First-principles data

molybdenum(IV) telluride (P2₁/m, No. 11); r2SCAN+D3(BJ); E_form: -0.3 eV atom⁻¹ [expt.: formation enthalpy = -84 kJ/mol (powder, 298.15 K, quoted from O'Hare and Hope)]